PBE+SOC gives ordered Ga0.5Al0.5 [Cmmm] (remark: doubtful: the k-mesh, or the interpolation on it, may be too coarse) a density of states within about 0.2 eV of the Fermi level of 0.408 states/eV per atom and a mean Fermi velocity of 14.55 10⁵ m/s.

PBEsol gives a sheet of NbTe2 a density of states within about 0.2 eV of the Fermi level of 1.127 states/eV per atom.

LDA gives Nb6PbGe [P-6m2] a density of states within about 0.2 eV of the Fermi level of 1.099 states/eV per atom.

PBEsol predicts that CoNiCu [Cm] has a density of states within about 0.2 eV of the Fermi level of 1.095 states/eV per atom, a spin polarisation near the Fermi level of -68.79 % and a largest spin moment on one atom of 1.614 μB.

LDA (VWN) gives ZrWSn2S4 [P-6m2] a density of states within about 0.2 eV of the Fermi level of 0.303 states/eV per atom.

AM05 gives hcp Ag [P63/mmc] (started as hcp) a density of states within about 0.2 eV of the Fermi level of 0.289 states/eV per atom, a mean Fermi velocity of 12.89 10⁵ m/s and an energy relative to the R-3m structure of 2.38 meV/atom.

PBEsol gives Ba2Sn3 [Immm] a density of states within about 0.2 eV of the Fermi level of 0.566 states/eV per atom.

vdW-DF-cx predicts that simple cubic bismuth [Pm-3m] has a density of states within about 0.2 eV of the Fermi level of 0.564 states/eV per atom.

r2SCAN predicts that V4CN3 [Pm-3m] ([001] axis strained uniaxially by -1.2%) has a density of states within about 0.2 eV of the Fermi level of 0.724 states/eV per atom and a uniaxial stress, positive in tension of -8.475 GPa.

PBE gives Pb2HfNbO6 [Fm-3m] a density of states within about 0.2 eV of the Fermi level of 0.404 states/eV per atom.

PBEsol+SOC gives Ga3NPAs [P3m1] a density of states within about 0.2 eV of the Fermi level of 0.085 states/eV per atom.

LDA predicts that CoNi2Si6 [Immm] has a density of states within about 0.2 eV of the Fermi level of 0.168 states/eV per atom.

LDA predicts that TaReSSe3 [P3m1] has a density of states within about 0.2 eV of the Fermi level of 0.770 states/eV per atom and a largest spin moment on one atom of 0.000 μB.

r2SCAN predicts that SnSbF [P-6m2] has a density of states within about 0.2 eV of the Fermi level of 0.428 states/eV per atom and a mean Fermi velocity of 7.663 10⁵ m/s.

PBEsol predicts that K [Im-3m] has a density of states within about 0.2 eV of the Fermi level of 0.734 states/eV per atom, a mean Fermi velocity of 8.373 10⁵ m/s, a shear modulus (Hill average) of 1.31 GPa, a Young's modulus (Hill average) of 3.52 GPa, an elastic constant C11 of 4.21 GPa and an elastic constant C12 of 3.50 GPa. In the lab, it shows a shear modulus of 1.3 GPa (bcc), a Young's modulus of 3.53 GPa (bcc, 90 K), a C11 of 3.7 GPa (300 K) and a C12 of 3.15 GPa (bcc, single crystal, 295 K).

PBE predicts that NbMo3N4 [P-6m2] has a density of states within about 0.2 eV of the Fermi level of 0.345 states/eV per atom.